Formula, Space group, Case, experiment, Functional, Remark, Result
"fluorinated ZnO(10-10) in the wurtzite structure, 11.9×10¹⁴ F/cm²", -, "reaction Zn* + 2 F* + CH3COOH(g) → Zn vacancy + ZnF(CH3COO)(g) + HF(g) at a top Zn atom (originally bonded to 4 F and 1 O), 1.34 nm² supercell", -, RPBE//r²SCAN+rVV10, "r2SCAN+rVV10 missed its lab check on which materials etch; the surface is metastable, as it has a lower form", overall energy of reaction per atom etched 1.36 eV
an O vacancy near the interface of HfO2/SiO2 on Si(001), -, "0.3 Å into the Si from interface 1, the upper (001) face of Si against SiO2, total charge 0, reaction: Si-Si + H2 → Si-H + H-Si", -, RPBE, one path at one site in one model; not checked against measurements, "forward barrier height 2.40 eV; reverse reaction barrier 1.37 eV; reaction energy, ΔE 1.03 eV"
amorphous Si3N4 with 4.3 NH2 and 4.3 NH per 100 Å² of surface, -, "reaction [C2H3O2]* + Ru(C6H6)(chd) → [C2H3O2]Ru(C6H6)* + chd (Ru(C6H6)(chd) = (benzene)(1,3-cyclohexadiene)ruthenium) at a full inhibitor layer of acetic acid (bound by AcOH + NH2* → C2H3O2* + NH3; 4.3 per nm²), less one molecule per cell,, surface cell area 1.16 nm²", -, HSE06-D3(BJ)//r²SCAN+rVV10, "not checked against measurements; from a constrained structure, not a true saddle; its edge-sharing tetrahedra may be unusually reactive; one patch of a glass that a learned potential made; the slab has a lower form; the true top may be higher", apparent activation energy relative to the separated reactants 2.24 eV; activation barrier relative to the adsorbed state 3.08 eV
gaseous MoCl2(NCMe), -, name: (acetonitrile)dichloromolybdenum, -, ωB97M-V//ωB97X-D3(BJ), a ground state's spin is unsure, Mo(4d) character of the attached electron's orbital at the anion's equilibrium geometry 63 %; Cl(3p) character of the attached electron's orbital at the anion's equilibrium geometry 17 %; Mo(5s) character of the attached electron's orbital at the anion's equilibrium geometry 6 %; N(2p) character of the attached electron's orbital at the anion's equilibrium geometry 5 %; √⟨r²⟩ of the excess-electron orbital at the anion's equilibrium structure 1.7 Å
first-order saddle point on the gas-phase ligand-exchange pathway from TiBr4 + BCl3 to TiBr3Cl + BBrCl2, -, "singlet PES, step 2/2", -, ωB97X-D3(BJ), -, Ti–Br separation for the bond that undergoes scission in the reaction 2.81 Å; titanium-bromine bond order from Mayer analysis for the bond that the reaction breaks 0.40; B–Cl separation for the bond that undergoes scission in the reaction 2.36 Å; boron-chlorine bond order from Mayer analysis for the bond that the reaction breaks 0.38; Ti–Cl separation for the bond created by the reaction 2.28 Å; Mayer bond order (MBO) of the Ti–Cl bond created during the reaction 0.90
gas-phase CH3CH2I oxidative addition at the iridium center of [Ir(acac)(CO)] affording [Ir(C2H5)(acac)I(CO)], -, acac: acetylacetonate, -, r²SCAN-D4//ωB97X-D3(BJ), the same calculation in ωB97M-V missed its lab check on transition metals' reaction enthalpies, enthalpy change from reactants to products at 298 K -246.9 kJ mol⁻¹
bare Mo(110), -, "C atom (in CH3; bonded to 3 H, and to 3 Mo of the surface) of reacted SiMe2(NMe2)2 (split into C5H15N2Si (on Mo) and CH3 (on Mo)), coverage 0.89 per nm²", -, PBEsol ΔSCF on r²SCAN+rVV10 geometries, "its lab check passed, but had no case like this; other products may be lower", "C 1s BE (vs. E_F, one-point calibration to experiment) 284.39 eV"
single Ti adatom on clean MgO(100), -, adsorbed without reacting with the surface, -, HSE06+D3(BJ)//r²SCAN+rVV10, the same calculation in r2SCAN+rVV10 missed its lab check, "adatom binding energy E_b, free-atom reference (positive = bound) 1.77 eV"
polar orthorhombic (Pca21) ZrO2 with Ga on 6.25% of the cation sites and F on 3.12% of the anion sites, -, "stress-free, one quasi-random Zr30Ga2O62F2 cell, uniform polarization reversal with the polar and spacer layers swapping roles", -, r²SCAN+rVV10, -, volume per cation at the transition state 34.03 Å^3; calculated VBM–CBM gap (at the transition state) 4.54 eV
the reaction CH2NH* → CH2* + NH* on Al/Sc-terminated Al3Sc(111), -, -, -, optB88-vdW//rev-vdW-DF2, not checked against measurements, ΔE of reaction with adsorbates at infinite separation -1.18 eV
cleavage of the Si–O bond by aqueous F⁻ in the Si(OH)3-OSiH3 cluster model of SiO2, -, "with 4 extra explicit water molecules and 1 M etchant, via an associative route", -, ωB97M-V/C-PCM//B3LYP-D4, this method missed its lab check; the change with temperature is unreliable, "log₁₀(k_TST/s⁻¹) per bond (80 °C, [etchant] = 1 M) 3.4"
α-cristobalite SiO2(101) with a surface F concentration of 4.9 × 10¹⁴ atoms/cm², -, "etch step (*O)3SiF + HF(g) + H2O(g) → (*O)2SiF2 + *OH + H2O(g) (HF breaking the Si-O back bond, with H2O as the proton's relay), cell area 1.63 nm²", -, HSE06-D3(BJ)//r²SCAN+rVV10, not checked against measurements, E(slab with both reactants co-adsorbed) − E(slab) − ΣE(isolated molecules) -0.82 eV; net energy change from isolated reactants to isolated products 0.20 eV; ΔE_r for the most favorable site identified (isolated reactants → isolated products) -0.25 eV; ΔE (separated reactants → adsorbed products) -0.39 eV
3C-GaP, -, "interstitial oxygen, defect charge -2, carrier-phonon scattering not included", -, PBEsol (partly with r²SCAN force constants) + T-matrix and Boltzmann transport, the same calculation in r2SCAN missed its lab check on dopants that give free carriers; the defect's scattering is probably a little low, concentration of defects at which the phonon thermal conductivity at 300 K falls by 10% 2.9e+18 cm⁻³; concentration of defects at which the phonon thermal conductivity at 300 K falls by 50% 4.7e+19 cm⁻³
perovskite phase of GdScO3, -, "film orientation: (001), biaxial strain: -1%, SG: P21/m", -, PBEsol, not checked against measurements, E(strained) − E(stress-free) 12.3 meV per formula unit; mean biaxial stress (negative if compressive) -3.1 GPa
α-Al2O3, R-3c, "N on O's site, charge +5, N relaxed off the site, like an interstitial beside a vacancy, no free-carrier scattering, 1e20 defects/cm³, averaged over directions", -, r²SCAN + T-matrix and Boltzmann transport, this method missed its lab check on dopants that give free carriers; the defect's scattering is probably a little low, LTC at 300 K with the defect modelled solely by changes in interatomic force constants 25.3 W/(m K)
Al, Fm-3m, "ledge along [011] on the (100)-oriented surface, non-reconstructed (3 -1 1) vicinal slab, 1 ML step height, 4.3 Å terrace width", -, r²SCAN+rVV10 on rescaled PBEsol geometries, this method missed its lab check; not converged with the slab's thickness or the k-mesh, step energy per repeat unit along the edge 137 meV; step formation energy β per unit length 48.8 meV/Å
wurtzite AlN with Zn on 8.33% of the cation sites and Hf on 8.33% of the cation sites, -, "(0001) film at +2% biaxial strain, one quasi-random Al40Zn4Hf4N48 cell", -, r²SCAN+rVV10, -, effective coordination number of nitrogen 3.9; mean bond distance of N to its bonded neighbours 1.930 Å
gas-phase dissociation SnMe(CF3) → Sn(CF3) + CH3, -, -, -, r²SCAN-D4//ωB97X-D3(BJ), not checked against measurements, BDE at 0 K 2.23 eV
amorphous InGaZnO4, -, "In atom (bonded to 6 O; 3.94 Å from the defect) at an O vacancy holding one H (charge +1; as H on metal; the missing O was bonded to 2 In and 2 Zn; nearest metals Zn at 1.9 Å, In at 2.0 Å, In at 2.4 Å, Zn at 2.5 Å and Zn at 3.8 Å)", -, HSE06 on r²SCAN geometries, "such values missed their lab check, which had only other elements; a learned potential made the glass", ¹¹⁵In quadrupolar coupling constant C_Q -113 MHz
(CH3)2NNH2/W(110), -, -, -, rev-vdW-DF2, -, nearest-neighbour N_ads–W_surf distance 2.27 Å; max. C-N bond length (adsorbate) 1.49 Å; N–N bond length in the adsorbate 1.49 Å
gas-phase reaction CH2CCHC(CH2)OH → CH2CCHCCH + H2O, -, -, -, transition-state theory on CCSD(T)//PBE0-D3(BJ) with Lindemann falloff, the same calculation in ωB97M-V missed its lab check on main-group rates, log10 of the rate coefficient in s⁻¹ at 300 °C with N2 as bath gas at 100 Pa -14.4
Ru(0001) (clean surface), -, "reaction RuO4 → RuO3* + O* at a full inhibitor layer of pivalic acid (bound by tBuCOOH → C5H9O2* + ½ H2; 3.8 per nm²), at a gas pressure of 10 Pa, in a 1.57 nm² simulation cell", -, transition-state theory on r²SCAN+rVV10, "not checked against measurements; from a constrained structure, not a true saddle; the inhibitors move aside, over an unknown barrier; with estimated vibrations", "log10 of the net rate per site in s⁻¹ at 150 °C, ignoring competing reactions 4.3; log10 of the net rate per site in s⁻¹ at 250 °C, ignoring competing reactions 4.3; log10 of the net rate per site in s⁻¹ at 350 °C, ignoring competing reactions 4.2"
pair of neutral Cu and Sn atoms in vacuum, -, energetically most favorable electronic state identified, -, scalar-relativistic r²SCAN, -, highest occupied molecular orbital energy at a separation of 0.7 Å -5.76 eV; highest occupied molecular orbital energy at a separation of 0.8 Å -6.52 eV; highest occupied molecular orbital energy at a separation of 0.9 Å -6.13 eV; highest occupied molecular orbital energy at a separation of 1 Å -4.99 eV; highest occupied molecular orbital energy at a separation of 1.1 Å -5.06 eV; highest occupied molecular orbital energy at a separation of 1.2 Å -5.32 eV
ZrAu3, Pmmn, with the a axis shorter than b, "a = 4.802 Å (polycrystal, X-ray Rietveld refinement, on the paper's own axes)", r2SCAN, -, a-axis length 4.8404 Å; b 6.1386 Å; unit cell dimension c 4.917 Å